Simulation summary

We ran GGA-PBEsol on a neutral Au-site vacancy (VAu) in Ni4AuCuSn2 (R-3m, rhombohedral) (32-atom cell, from the pure elements) and found that its formation energy is 1.1 eV.

We ran GGA-PBEsol on a sheet of Sn3S2Se4 (Cm) (1 layer) (remark: doubtful) and found that its mean electron effective mass is 0.33 m_e.

We ran GGA-PBEsol on a neutral Se-site vacancy (VSe) (site 2 of 3) in a sheet of Mo3SSe3Te2 (27-atom cell) (remark: doubtful) and found that its electron affinity is 4.4 eV.

When a 2D form of Sb3In2GaSe6Te3 is calculated with r2SCAN+rVV10 (remark: doubtful), the electron affinity is 4.1 eV.

We ran DFT-LDA on a neutral S vacancy (site 2 of 3) in K3Na3B2S6 (P-1) (28-atom cell, from the pure elements) (remark: doubtful: it includes the strain energy of another functional's geometry) and found that its formation energy is 4.0 eV.

When Hf6NiSb2 (P31m, trigonal) is calculated with DFT-LDA, the density of states within about 0.4 eV of the Fermi level is 0.671 states/eV per atom.

When InGaSSe (R3m, rhombohedral) is calculated with r2SCAN+D3(BJ), the hole mass (harmonic mean over directions) is 0.329 m_e.

When a neutral N-on-C antisite (NC) in TiNbCN (P-1, triclinic) (32-atom cell) is calculated with r2SCAN meta-GGA, the mean outward shift of the defect site's first shell of neighbours is 0.018 Å and the largest shift of a host atom is 0.034 Å.

We ran GGA-PBE on HfNi3 (P6_3/mmc, hexagonal) and found that its volume is 13 Å³/atom.

When a 2D form of MnGa2S4 is calculated with GGA-PBE, the density of states within about 0.4 eV of the Fermi level is 0.310 states/eV per atom, the spin polarisation near the Fermi level is 12.54 % and the largest spin moment on one atom is 3.888 μB.

We ran GGA-PBEsol on a neutral In-site vacancy (VIn) in L12 La3In (32-atom cell, In-rich) (remark: doubtful) and found that its formation energy is 2.9 eV.

When the (010) facet of Li2AgBr3 (C2/m, monoclinic) (18.0 Å film) is calculated with PBE+D3(BJ), the calculated smallest direct gap is 2.438 eV.

We ran r2SCAN meta-GGA on a (110) surface slab of AlP (about 10 Å thick, with As for the outermost P) and found that its electron affinity is 4.6 eV.

When Zr substituting for Lu (Zr_Lu) (site 2 of 2) in Lu2NbVO8 (I-4, tetragonal) (1 in 4) is calculated with GGA-PBEsol, the lattice constant c is 10.73 Å, the mean distance from the doped site to its 8 nearest neighbours is 2.215 Å and the change in volume per atom is -2.329 %.

When MgZn5O6 (P31m) is calculated with MACE-MPA-0 (machine-learned potential), the shear modulus (Hill average) is 40.60 GPa, the Young's modulus (Hill average) is 110.2 GPa, the elastic constant C11 is 189.1 GPa, the elastic constant C12 is 109.3 GPa, the elastic constant C13 is 92.89 GPa and the elastic constant C33 is 194.9 GPa.

We ran GGA-PBE on the (110) facet of AuIn4 (Ccce, orthorhombic) (8.6 Å film) and found that its surface energy is 0.4 J/m2.

We ran PBE+D3(BJ) on a sheet of BiSbTe3 (Cm) (1 layer) and found that its ionization energy is 5.0 eV.

We ran PBE+D3 on the (11-20) facet of CSi3 (R3m, rhombohedral) (3.4 Å film) and found that its ionization energy is 5.0 eV.

When a neutral Cl-on-Sn antisite (ClSn) in vacancy-ordered double perovskite Rb2SnCl6 (36-atom cell, from the pure elements) is calculated with PBE+D3(BJ) (remark: doubtful: it includes the strain energy of another functional's geometry), the formation energy is 6.8 eV.

When the (10-10) facet of Co2AlPb2 (P-3m1, trigonal) (3.5 Å film) is calculated with RPBE (remark: doubtful: it includes the strain energy of another functional's geometry), the surface energy is 1.2 J/m2.

We ran DFT-LDA on the (11-20) facet of ordered In0.5Al0.5P (R3m, rhombohedral) (4.0 Å film) and found that its electron affinity is 4.0 eV.

When the (100) surface of HfWO4 (Pmn21) (6.1 Å film) is calculated with PET-MAD-S 1.6 (machine-learned potential), the surface energy is 1.2 J/m2.

When SrSiN2 (P21/c) is calculated with GGA-PBE, the volume is 14 Å³/atom. When SrSiN2 (P21/c) is measured, the volume is 13.81 Å³/atom (diffraction).

When GaAlO3 (R-3) is calculated with HSE06 hybrid DFT, the calculated widest gap near the Fermi level is 5.961 eV and the calculated gap between filled and empty levels is 5.961 eV. When GaAlO3 (alloy, R-3c) is measured, the band gap is 6.45 eV (film, XPS energy-loss onset).

When InMo (Pm-3m, cubic) is calculated with r2SCAN meta-GGA, the bulk modulus is 161 GPa.

When a 2D form of Hf4S3TeSe4 is calculated with GGA-PBE, the mean distance to the nearest neighbour is 2.615 Å, the height between the outermost atoms is 3.493 Å, the lattice constant a is 3.744 Å, the lattice constant b is 12.96 Å, the mean distance from Se to its 3 nearest neighbours is 2.683 Å and the mean distance from Te to its 3 nearest neighbours is 2.905 Å.

When the (110) facet of FeCu (P4/mmm, tetragonal) (7.0 Å film) is calculated with GGA-PBEsol, the mean distance to the nearest neighbour is 2.420 Å, the distance between the film's outermost nuclei is 5.193 Å and the shortest distance between two atoms is 2.388 Å.

We ran GGA-PBEsol on the (110) surface of chalcopyrite CuGaSe2 (I-42d) (5.9 Å film) and found that its ionization energy is 5.3 eV.

We ran DFT-LDA on a 2D form of InS (R3m, rhombohedral) (4 layers) and found that its calculated band gap is 0.8 eV. Experiment gives bulk InS (orthorhombic, Pnnm) a band gap of 1.9 eV.

We ran DFT-LDA on Br substituting for Cl (BrCl) in ZrNCl (R-3m, rhombohedral) (1 in 8) (remark: doubtful: it includes the strain energy of another functional's geometry) and found that its substitution energy is 0.3 eV.

When the (010) facet of HfVO4 (Cmmm, orthorhombic) (6.6 Å film) is calculated with GGA-PBEsol, the mean distance to the nearest neighbour is 1.901 Å, the distance between the film's outermost nuclei is 5.861 Å and the shortest distance between two atoms is 1.804 Å.

We ran DFT-LDA on the (11-20) facet of RuIr (P-6m2, hexagonal) (5.4 Å film) and found that its work function is 4.7 eV.